Calculated properties

CoIrPt2Si2 in #115
functional: HSE
calculated band gap: 0.0 eV

Bi2Ca6Pd(10-10) surface in #189, thickness t = 14.5 Å
functional: HSE
calculated band gap: 0.0 eV

Al4C3 in C2/m
functional: LDA
calculated band gap: 1.3 eV
measured: Al4C3 (R-3m): band gap 2.3 eV (single crystal, optical absorption)

Co6Ge4Hf in #187
functional: HISS
calculated band gap: 0.0 eV